Calculations on nickeline (nickel monoarsenide) (space group P6$_{3}$/mmc) with vdW-DF2 yield a volume of 16.2 Å³/atom. Experimentally, it has a volume of 14.07 Å³/atom (diffraction).
Calculations on hexagonal Rb$_{2}$Zn$_{3}$N$_{2}$Te (space group P6/mmm) with LDA yield a volume of 25.7 Å³/atom.
Calculations on wurtzite SnC (space group P63mc) with PET-OMat-S (machine-learned potential) yield a volume of 16.4 Å³/atom.
Calculations on trigonal GaAlPAs (space group P3m1) ((0001) biaxial strain, ε = -0.5%) with LDA yield a volume of 21.0 Å³/atom.